Calculated properties

Within r2SCAN+rVV10, (H3O)2SnF6·2H2O [P21/c] is found to have a convex hull distance ΔE_hull of 0.0 meV/atom, an atomization energy per atom of 3.69 eV atom⁻¹, a volumetric mass density of 2.43 g/cc and a ΔEf with SOC of -1.618 eV atom⁻¹.
Within DFT-r2SCAN, Ti6IrN4 [Cmcm] is found to have a hyperbolic window width of 0.00 eV and an average imaginary part of the interband relative permittivity (800–2500 nm) of 38.
MnRuRh4 [P4/mmm] was studied in DFT-r2SCAN, where its average Bader charge of Mn equals 0.74 e, its average Bader charge of Ru equals 0.18 e and its average Bader charge of Rh equals -0.23 e.
Within DFT-r2SCAN, Ba2Zn6Ge3 [P-62m] is found to have a dNN(Zn–Zn) of 2.50 Å, a minimum Zn–Ge interatomic distance of 2.55 Å and a minimum Ba–Ge interatomic distance of 3.36 Å.
VAlGe [P3212] was studied in DFT-r2SCAN, where its E_form equals -0.23 eV atom⁻¹.
MgIn3Ga4 [C2/m] was studied in DFT-r2SCAN, where its ε2 at 3 eV excluding the intraband (Drude) term equals 6.6 and its ε2 at 5 eV excluding the intraband (Drude) term equals 1.6.
Ta6MoCr [I4/mmm] was studied in DFT-r2SCAN (remark: metallic, and in good metals electrons carry most of the heat), where its ratio of bulk modulus to shear modulus equals 2.70, its speed of longitudinal sound waves equals 4.39 km/s, its transverse wave speed cT equals 2.19 km/s, its Debye velocity equals 2.45 km/s, its ΘD equals 284 K and its theoretical minimum κL equals 0.74 W/(m K).
When Sr2MnWO6 (Fm-3m) is measured, the Néel temperature is 10 K (cubic, (NH4)3FeF6 type). When Sr2MnWO6 (P21/c) is measured, the Curie-Weiss temperature is -71 K. Within r2SCAN+U, cubic double perovskite Sr2MnWO6 [Fm-3m] is found to have a Néel temperature TN of 14 K, a magnetic transition temperature (MFA) of 25 K, a paramagnetic Curie temperature θp of -81 K, a bandwidth of spin-wave excitations of 5.5 meV, a maximum spin-wave velocity of 3.9 km/s and a velocity of the slowest spin waves of 1.7 km/s.
Within DFT-r2SCAN, Pd15GaBi4 [P4/mmm] is found to have an E_form of -0.27 eV atom⁻¹.
RbGdCdSe3 [Cmcm] was studied in r2SCAN+rVV10, where its E_form equals -1.56 eV atom⁻¹.
Lu3Cu3Ga8 [Immm] was studied in DFT-r2SCAN, where its minimum Cu–Ga interatomic distance equals 2.50 Å, its minimum Lu–Cu interatomic distance equals 2.94 Å and its minimum Lu–Ga interatomic distance equals 2.96 Å.
Within DFT-r2SCAN, LaZn2In2 [I4/mmm] is found to have a ρλ product along the least favorable axis of 28.8 ×10⁻¹⁶ Ω m².
Within r2SCAN+rVV10, Ba2InBi2 [P4/mbm] is found to have an ε′(633 nm) of 4.9 and an ε2 at 633 nm of 14.
Within DFT-r2SCAN, Sr2MgO2Cl2 [I4/mmm] is found to have a principal component of the electric field gradient at the chlorine site of 0.97 ×10²¹ V/m², a ηQ(Cl) of 0.00, a modulus of the chlorine nuclear quadrupole coupling e²Qq/h of 1.91 MHz and a highest nuclear quadrupole resonance frequency of chlorine of 0.957 MHz.
K2TlNpF8 [I-4m2] was studied in DFT-r2SCAN, where its volume equals 17.6 Å^3/atom.
LuZn12 [I4/mmm] was studied in DFT-r2SCAN, where its E_form equals -0.18 eV atom⁻¹.